Calculated properties

## Pt₄CoNi₅ in P4/mmm
LDA results
magnetic moment: 0.56 μB per atom

## PdNiCuSb in Pmmm
N12 results
formation energy: -0.29 eV per atom

## Ti₃S₅Se in R3
r2SCAN+rVV10 results
density: 3.575 g/cm³
mean distance to the nearest neighbour: 2.431 Å
lattice constant a: 5.946 Å
lattice constant c: 17.42 Å
mean distance from the Ti site to its 6 nearest neighbours: 2.442 Å

## LuScNb₂Si₂ in P2₁/m
HSE06 results
computed band gap: 0.00 eV

## CoNi₇ in Fm3̄m
MEAM (force field) results
volume: 11.0 Å³ per atom

## P in R3̄m, at 2 GPa
r2SCAN+D3(BJ) results
volume: 22.1 Å³ per atom
expt.: P (Cmce) at ambient pressure: volume 19.03 Å³/atom (293 K, diffraction)

## C₂N₂ in Pbca, +2% biaxial strain in the (001) plane
HSEsol results
computed smallest direct gap: 6.232 eV

## La2Ir3InSi4 in P-4m2, at 1.5 GPa
BEEF-vdW results
volume: 18.8 Å³ per atom